First-principles data

crystal & space group & case & expt. & theory & remark & result \\
\hline
chalcopyrite ZnSiP$_2$ & - & - & band gap = 2.07 eV (experimental pseudodirect gap quoted from Landolt-Börnstein) & DFT-HSE06 & - & computed largest eigenvalue gap in the neighborhood of the Fermi level 2.006 eV; computed E$_{LUMO}$ − E$_{HOMO}$ 2.006 eV \\
Cu3AsSe4 & I-42m & Ir substituting for Cu (site 2 of 2), 1 in 12 & - & DFT-r2SCAN & - & density of electronic states g(E) within roughly 0.4 eV on either side of the Fermi level 0.380 states/eV per atom \\
Ge$_2$Si$_9$C & Cm, no. 8 & neutral Ge interstitial, 36-atom cell & - & mTASK & - & computed largest eigenvalue gap in the neighborhood of the Fermi level 0.327 eV; computed E$_{LUMO}$ − E$_{HOMO}$ 0.327 eV \\
Zr$_2$ZnSi & Amm2, no. 38 & - & - & DFT-PBEsol & - & density of electronic states g(E) within roughly 0.2 eV on either side of the Fermi level 0.616 states/eV per atom; ⟨v$_F$⟩ 3.772 10⁵ m/s; arithmetic mean of the Voigt and Reuss shear moduli 80.25 GPa; E$_{VRH}$ 200.8 GPa; Poisson's ratio (Voigt–Reuss–Hill average) 0.251; v$_L$ (polycrystal) 6.152 km s⁻¹ \\
Mg$_2$Cd$_5$Te$_7$ & R3m, no. 160 & As-on-Te substitution (site 6 of 7), 1 in 21 & - & DFT-PBEsol & - & computed largest eigenvalue gap in the neighborhood of the Fermi level 0.746 eV; computed E$_{LUMO}$ − E$_{HOMO}$ 0.000 eV \\
Au$_2$In$_2$Bi(1 0 0) surface & Cmc2$_1$, no. 36 & 6.4 Å film & - & DFT-r2SCAN & - & mean nearest-neighbour (NN) spacing 2.805 Å; film thickness (nucleus to nucleus) 5.327 Å; minimum interatomic distance 2.705 Å \\
Mg$_2$Pb$_3$S$_3$Se$_2$ & R3m, no. 160 & - & - & MS2 & doubtful: it includes the strain energy of another functional's geometry & E$_f$ -0.9 eV per atom \\
CaRuGa2 & R-3m & neutral Ca vacancy, 32-atom cell, from the pure elements & - & DFT-PBEsol & - & E$_f$ 3.1 eV \\
CoPt$_4$(10-11) surface & R-3m, no. 166 & 9.4 Å film & - & DFT-r2SCAN & - & density of electronic states g(E) within roughly 0.2 eV on either side of the Fermi level 1.084 states/eV per atom; spin polarisation near the Fermi level -21.48 %; highest spin moment of any atom 2.276 Bohr magnetons \\
ordered AlAs$_{0.4}$Sb$_{0.6}$(11-20) surface & R3m, no. 160 & 6.3 Å film & - & r2SCAN+SOC & doubtful: it includes the strain energy of another functional's geometry & surface energy γ 0.7 J/m² \\
rhombohedral Al2 Bi1 Fe1 O6 & R3, no. 146 & neutral oxygen vacancy defect (v_O) (4-fold site), 40 atoms per supercell & - & DD-RSH-CAM & not the ground state & computed E$_{LUMO}$ − E$_{HOMO}$ 1.963 eV; M$_{tot}$ per cell 18 Bohr magnetons; highest spin moment of any atom 4.382 Bohr magnetons \\
Sc$_3$Pt$_2$Ga$_3$ & P-62m, no. 189 & - & - & r2SCAN+SOC & - & E$_f$ -1.0 eV per atom \\
ZrICl & Cm, no. 8 & - & - & HSE06+D3(BJ) & - & computed bandgap energy 0.8 eV \\
Sc$_2$N(0 0 1) surface & I4$_1$/amd, no. 141 & 7.1 Å film & - & DFT-r2SCAN & - & computed bandgap energy 0.0 eV \\
Ta2TiMo5 & Fmmm & - & - & r2SCAN+D3(BJ)-ATM+SOC & - & density of electronic states g(E) within roughly 0.4 eV on either side of the Fermi level 0.753 states/eV per atom \\
Bi2Te2Se & P21/m & (010) surface, 6.5 Å film & bulk Bi2Te2Se (R-3m): band gap = 0.3 eV & DFT-PBEsol & doubtful: the cell's symmetry or starting geometry may have kept it from a lower structure & computed lowest direct band-gap energy E$_{dir}$ 0.522 eV \\
CsSiTe3 & Cc & neutral Cs vacancy (17-fold site), 40-atom cell, from the pure elements & - & r2SCAN+rVV10+SOC & doubtful: it includes the strain energy of another functional's geometry & E$_f$ 3.5 eV \\
TaNi$_2$Au & Fmmm, no. 69 & - & - & SevenNet-0 (machine-learned potential) & - & average volume per atom 14 Å³ per atom \\
Ca6Mg2N & Fm-3m & (111) surface, 11.8 Å film & - & DFT-PBEsol & - & surface energy γ 0.6 J/m² \\
ordered Hg$_{0.4}$Mg$_{0.6}$S$_{0.2}$Te$_{0.6}$Se$_{0.2}$ & Pm, no. 6 & - & - & DFT-PBEsol & - & mixing energy relative to Hg$_2$Mg$_3$SSe$_4$ and Hg$_2$Mg$_3$STe$_4$ in the R3m structure -4.889 meV atom⁻¹ \\
Pt3Ni4 & Immm & - & - & MACE-MPA-0 (machine-learned potential) & - & average volume per atom 13 Å³ per atom \\
MnAlF5 & Cmcm & - & MnAlF5 (phase not stated): ordered moment = 4.05 μB (for Mn, 1.2 K) & DFT-r2SCAN & - & highest spin moment of any atom 4.368 Bohr magnetons \\
TiNb$_3$B$_4$ & Pmm2, no. 25 & C-on-B substitution (site 4 of 4), 1 in 16 & - & DFT-HSE06 & - & substitution energy 1.0 eV \\
CaRh$_2$Ge$_2$ & P4/nmm, no. 129 & - & - & AM05 & - & density of electronic states g(E) within roughly 0.4 eV on either side of the Fermi level 0.477 states/eV per atom \\
Sr$_3$AlO & Pm-3m, no. 221 & - & - & vdW-DF-cx & - & compression modulus 43 GPa \\
ordered Ba$_{0.25}$Sr$_{0.75}$S(1 1 0) surface & P4/mmm, no. 123 & 6.1 Å film & - & DFT-PBEsol & - & VBM depth below vacuum 4.3 eV \\
MgYCu$_4$ & F-43m, no. 216 & Au-on-Cu substitution, 1 in 16 & - & DFT-r2SCAN & - & density of electronic states g(E) within roughly 0.4 eV on either side of the Fermi level 0.432 states/eV per atom \\
Ag$_2$CuInS$_4$ & I-4, no. 82 & - & - & DFT-r2SCAN & - & density of electronic states g(E) within roughly 0.4 eV on either side of the Fermi level 0.632 states/eV per atom \\
HfCo$_4$Ge$_6$ & I-42m, no. 121 & Zn-on-Ge substitution (site 1 of 2), 1 in 18 & - & DFT-r2SCAN & - & substitution energy -0.3 eV \\
MgAuZn2 & I-4m2 & (100) surface, 12.2 Å film & - & TM & - & density of electronic states g(E) within roughly 0.2 eV on either side of the Fermi level 0.275 states/eV per atom \\
RuIrO$_4$ & I4$_1$md, no. 109 & - & - & DFT-r2SCAN & - & average volume per atom 10 Å³ per atom \\
Hf$_3$Ti$_4$C$_7$ & R-3m, no. 166 & Ta-on-Hf substitution (site 2 of 2), 16.7% Ta & - & DFT-r2SCAN & - & cell length a 3.157 Å; unit-cell edge length c 53.84 Å; ⟨d$_{NN}$⟩ (dopant site, 6-fold coordination) 2.223 Å; volume change per atom -0.941 % \\